{"compound": "orthorhombic CN", "space_group": "Pnnm", "system": "-4.5% equibiaxial strain in (010)", "method": "mBEEF", "volume per atom [Å³ per atom]": 5.8}
{"compound": "monoclinic scandium oxide", "system": "uniaxially strained by +0.75% along [001]", "method": "DFT (PBEsol)", "volume per atom [Å³ per atom]": 10.9, "measured": "unstrained Sc2O3 (Ia-3): volume = 11.89 Å³/atom (296 K, diffraction)"}